Within r2SCAN meta-GGA, tetragonal SnGe3Si6 (space group I-4m2) (-3% uniaxial strain parallel to [110]) is found to have a min. optical phonon freq. at Γ (imag. as negative) of 68.60 cm⁻¹.

monoclinic SbS2 (space group P2_1) was studied in r²SCAN+D3(BJ), where its highest zone-center phonon frequency of the computed cell equals 496.3 cm⁻¹.

cubic InIrTiBa (space group F-43m) was studied in WC (remark: doubtful: it includes the strain energy of another functional's geometry), where its E_f equals 0.21 eV per atom.

alpha-Sn (space group Fd-3m) (+1% biaxial strain in the (110) plane) was studied in HSE06 hybrid DFT, where its strain-induced change in total energy equals 2.026 meV atom⁻¹ and its mean in-plane stress (negative in compression) equals 0.917 GPa.

rhombohedral scandium(III) selenide (space group R-3c) was studied in DFT (PBEsol), where its directional harmonic mean hole mass ⟨1/m_h*⟩⁻¹ equals 0.272 m0, its G_Hill equals 29.61 GPa, its isotropic Young's modulus in the Voigt–Reuss–Hill (VRH) scheme equals 78.01 GPa, its elastic stiffness c11 equals 102.5 GPa and its elastic stiffness c12 equals 52.01 GPa.

Within TM, orthorhombic Ag2Au (space group Immm) is found to have an electronic density of states near the Fermi level (within about 0.2 eV) of 0.253 states/eV per atom and a Fermi velocity averaged over the Fermi surface of 12.24 10⁵ m/s.

YAlO3 (space group R32) was studied in DFT (PBEsol), where its G_Hill equals 77.89 GPa, its isotropic Young's modulus in the Voigt–Reuss–Hill (VRH) scheme equals 204.5 GPa, its elastic stiffness c11 equals 322.1 GPa, its elastic stiffness c12 equals 154.9 GPa and its elastic stiffness c13 equals 122.2 GPa.

rhombohedral Al2GaB2Sb5 (space group R3m) (-0.5% uniaxial strain parallel to [0001]) was studied in r2SCAN meta-GGA, where its average transverse strain equals 0.109 %.

Within HSE06+D3(BJ), 1T-tantalum disulfide is found to have an atomic volume of 18.0 Å³ per atom. In the lab, TaS2 (Fmm2) shows a volume of 35.06 Å³/atom (diffraction).

Within HISS, trigonal TiWSiC3 (space group P3m1) is found to have an atomic volume of 11.9 Å³ per atom.

tetragonal AlCu2Ti3 (space group P4/mmm) was studied in DFT (PBEsol), where its electronic density of states near the Fermi level (within about 0.2 eV) equals 1.012 states/eV per atom, its G_Hill equals 55.12 GPa, its isotropic Young's modulus in the Voigt–Reuss–Hill (VRH) scheme equals 145.4 GPa, its elastic stiffness c11 equals 166.7 GPa, its elastic stiffness c12 equals 107.5 GPa and its elastic stiffness c13 equals 118.0 GPa.

monoclinic Cd2Sn2AsBiSb2 (space group C2) was studied in AM05 (remark: doubtful: it includes the strain energy of another functional's geometry), where its E_f equals 0.00 eV per atom.

Within PET-MAD-S 1.6 (machine-learned potential), cubic WZnBa2S6 (space group Fm-3m) is found to have a longitudinal sound speed in the polycrystalline material of 4.654 km/s, a polycrystalline transverse sound velocity of 2.370 km/s and a Debye characteristic temperature from elastic data of 279.4 K.

rhombohedral Bi3Cd2Mg2K (space group R-3m) was studied in PET-OMat-S (machine-learned potential) (remark: without LO-TO splitting), where its highest Γ-point phonon frequency equals 242 cm⁻¹.

tetragonal ZnMgO2 (space group P4/nmm) (4/4 superlattice) was studied in HSE06 hybrid DFT, where its theoretical energy gap equals 3.43 eV. Experimentally, ZnMgO2 (alloy, P63mc) has a band gap of 4.5 eV (film).

Within DFT-LDA, orthorhombic Al4PAs2Sb (space group Pmm2) is found to have a min. optical phonon freq. at Γ (imag. as negative) of 66.95 cm⁻¹.